Computed values

Within r2SCAN, CuPt-ordered GaAs0.5Sb0.5 in R3m is found to have a density of states within about 0.2 eV of the Fermi energy of 0.016 states/eV per atom.

Li2VNbS6 in R-3 was studied in PBEsol, where its calculated density equals 3.388 g/cm3, its average distance from each atom to its closest neighbor equals 2.352 Å, its lattice constant a equals 6.118 Å, its cell parameter along the c axis equals 15.88 Å and its avg. NN distance at the V site (6 neighbors) equals 2.312 Å.

hcp Sc in P63/mmc was studied in PBEsol (remark: without LO-TO splitting), where its highest optical phonon frequency at Γ equals 236 1/cm. Experiment gives Sc (P63/mmc) a highest zone-centre phonon of 230.5 cm⁻¹ (inelastic neutron scattering).

Cd4Zn4STe7 in Cm (+2% biaxial strain in the (100) plane) was studied in MACE-MPA-0+D3(BJ) (machine-learned potential), where its strain energy equals 4.005 meV per atom and its avg. in-plane stress (+ = tension) equals 1.037 GPa.